Computed values

According to DFT (PBEsol), NiAs-type magnesium selenide [P6_3/mmc] (remark: without LO-TO splitting) has a highest phonon wavenumber at q = 0 (without LO–TO splitting) of 370 cm⁻¹.

At the rigid-ion Morse (force field) level, Cu2O [Pn-3m] (remark: without LO-TO splitting) shows a highest phonon wavenumber at q = 0 (without LO–TO splitting) of 706 cm⁻¹. In experiments on Cu2O (Pn-3m), the highest zone-centre phonon is 605 cm⁻¹ (cuprite, single crystal, infrared reflectance with Kramers-Kronig transformation).

At the DFT (PBEsol) level, O3-NaCoO2 [R-3m] (+3% uniaxial strain along [1-100]) (remark: without LO-TO splitting) shows a highest phonon wavenumber at q = 0 (without LO–TO splitting) of 567 cm⁻¹. As measured, unstrained NaCoO2 (R-3m) has a highest zone-centre phonon of 586 cm⁻¹ (powder, Raman scattering).

According to MACE-MPA-0 (machine-learned potential), InS [Pnnm] (remark: doubtful: it relaxed to a cell whose proportions differ from the given one's by over 8%; without LO-TO splitting) has a highest phonon wavenumber at q = 0 (without LO–TO splitting) of 304 cm⁻¹. Measurements on it find a highest zone-centre phonon of 317.6 cm⁻¹ (single crystal, 300 K, Raman scattering).

According to DFT (PBE), rutile hafnium(IV) oxide ((001) in-plane biaxial strain of +3.6%, no out-of-plane cell relaxation) (remark: without LO-TO splitting) has a highest phonon wavenumber at q = 0 (without LO–TO splitting) of 695 cm⁻¹. In experiments on unstrained HfO2 (P21/c), the highest zone-centre phonon is 773 cm⁻¹ (Raman scattering).

According to DFT-LDA, baria [P4/nmm] (remark: without LO-TO splitting) has a highest phonon wavenumber at q = 0 (without LO–TO splitting) of 315 cm⁻¹. As measured, BaO (Fm-3m) has a highest zone-centre phonon of 146 cm⁻¹ (infrared TO mode).

According to DFT (PBEsol), In3GaSe4 [I-42m] (remark: without LO-TO splitting) has a highest phonon wavenumber at q = 0 (without LO–TO splitting) of 254 cm⁻¹.

At the DFT-LDA level, BP [P-6m2] (+1% biaxial strain in the (0001) plane) (remark: without LO-TO splitting) shows a highest phonon wavenumber at q = 0 (without LO–TO splitting) of 956 cm⁻¹. Experiment gives unstrained BP (zinc blende, F-43m) a highest zone-centre phonon of 794 cm⁻¹ (300 K, Raman scattering).

At the DFT (PBEsol) level, In2NP [P3m1] (remark: without LO-TO splitting) shows a highest phonon wavenumber at q = 0 (without LO–TO splitting) of 487 cm⁻¹.

According to PET-OMat-S (machine-learned potential), Sc2FeO3S [P-6m2] (remark: doubtful: it relaxed to a cell whose proportions differ from the given one's by over 8%; without LO-TO splitting) has a highest phonon wavenumber at q = 0 (without LO–TO splitting) of 490 cm⁻¹.

According to SevenNet-l3i5 (machine-learned potential), Mn3TlTe3 [P6_3/m] (remark: without LO-TO splitting) has a highest phonon wavenumber at q = 0 (without LO–TO splitting) of 392 cm⁻¹.

According to PET-MAD-S 1.6 (machine-learned potential), Sn2Si3GeP8 [Pm] (remark: without LO-TO splitting) has a highest phonon wavenumber at q = 0 (without LO–TO splitting) of 531 cm⁻¹.

According to MACE-MPA-0 (machine-learned potential), Ru2PtNi [P2/m] (remark: without LO-TO splitting) has a highest phonon wavenumber at q = 0 (without LO–TO splitting) of 188 cm⁻¹.

At the DFT (PBEsol) level, a nanosheet of WMoS4 (remark: without LO-TO splitting) shows a highest phonon wavenumber at q = 0 (without LO–TO splitting) of 460 cm⁻¹.

According to revPBE, GeSiO4 [Cmmm] (remark: without LO-TO splitting) has a highest phonon wavenumber at q = 0 (without LO–TO splitting) of 833 cm⁻¹.

At the DFT (PBEsol) level, Cu2InGaO4 [P-3m1] (applied [1-100]–[0001] shear of +3.38%) (remark: without LO-TO splitting) shows a highest phonon wavenumber at q = 0 (without LO–TO splitting) of 723 cm⁻¹.

According to DFT (PBEsol), GaAl4P5 [R3m] (remark: without LO-TO splitting) has a highest phonon wavenumber at q = 0 (without LO–TO splitting) of 470 cm⁻¹.

According to SevenNet-l3i5 (machine-learned potential), Ba3ZrTi2Se9 [P4mm] (remark: without LO-TO splitting) has a highest phonon wavenumber at q = 0 (without LO–TO splitting) of 301 cm⁻¹.

According to SevenNet-0 (machine-learned potential), CuAu-ordered Ga2PAs [P-4m2] (-3% biaxial strain in the (001) plane) (remark: without LO-TO splitting) has a highest phonon wavenumber at q = 0 (without LO–TO splitting) of 332 cm⁻¹.

According to MACE-MPA-0 (machine-learned potential), Pt3PdGe2Si2 [Pm] (remark: without LO-TO splitting) has a highest phonon wavenumber at q = 0 (without LO–TO splitting) of 337 cm⁻¹.

At the PET-OMat-S (machine-learned potential) level, Ni2CuSn [P-6m2] (remark: without LO-TO splitting) shows a highest phonon wavenumber at q = 0 (without LO–TO splitting) of 278 cm⁻¹.

According to PET-OMat-S (machine-learned potential), GaB3SbAs3 [R3m] (remark: without LO-TO splitting) has a highest phonon wavenumber at q = 0 (without LO–TO splitting) of 632 cm⁻¹.

At the DFT (PBEsol) level, 2H-SiC [P63mc] (+1.5% shear strain between [1-100] and [0001]) (remark: without LO-TO splitting) shows a highest phonon wavenumber at q = 0 (without LO–TO splitting) of 826 cm⁻¹. Experimentally, unstrained SiC (3-layer polytype, F-43m) has a highest zone-centre phonon of 795 cm⁻¹ (Raman).

According to CHGNet 0.3.0 (machine-learned potential), CuPt-ordered GaAlAs2 [R3m] (+3% [0001] uniaxial strain) (remark: without LO-TO splitting) has a highest phonon wavenumber at q = 0 (without LO–TO splitting) of 214 cm⁻¹.

According to MACE-MPA-0 (machine-learned potential), CrWVO6 [P-42_1m] (remark: without LO-TO splitting) has a highest phonon wavenumber at q = 0 (without LO–TO splitting) of 835 cm⁻¹.

According to PET-OMAD-S+D3(BJ) (machine-learned potential), chalcopyrite magnesium silicon nitride [I-42d] (remark: without LO-TO splitting) has a highest phonon wavenumber at q = 0 (without LO–TO splitting) of 873 cm⁻¹. When MgSiN2 (wurtzite-derived orthorhombic, Pna21) is measured, the highest zone-centre phonon is 1026 cm⁻¹ (powder, Raman).

According to PET-MAD-S 1.6 (machine-learned potential), SrGa2Al2 [Imm2] (remark: without LO-TO splitting) has a highest phonon wavenumber at q = 0 (without LO–TO splitting) of 331 cm⁻¹.

According to PBE+D3(BJ), HfSeTe [P2/m] (+2.4% [100] uniaxial strain, lateral dimensions fixed) (remark: without LO-TO splitting) has a highest phonon wavenumber at q = 0 (without LO–TO splitting) of 204 cm⁻¹.

According to MACE-MPA-0 (machine-learned potential), GaYBi2 [P3m1] (remark: without LO-TO splitting) has a highest phonon wavenumber at q = 0 (without LO–TO splitting) of 140 cm⁻¹.

According to DFT (PBE), rhombohedral perovskite cesium tribromogermanate ((0001) plane strained biaxially by -1%) (remark: without LO-TO splitting) has a highest phonon wavenumber at q = 0 (without LO–TO splitting) of 175 cm⁻¹. In experiments on unstrained CsGeBr3 (R3m), the highest zone-centre phonon is 160 cm⁻¹ (powder, unpolarised Raman).

According to DFT (PBE), Na5CoSO2 [P4/mmm] ((001) in-plane biaxial strain of -1.5%, no out-of-plane cell relaxation) (remark: without LO-TO splitting) has a highest phonon wavenumber at q = 0 (without LO–TO splitting) of 733 cm⁻¹.

According to PET-OMAD-S (machine-learned potential), SnSi5 [P3m1] ((0001) plane strained biaxially by +2.4%) (remark: without LO-TO splitting) has a highest phonon wavenumber at q = 0 (without LO–TO splitting) of 467 cm⁻¹.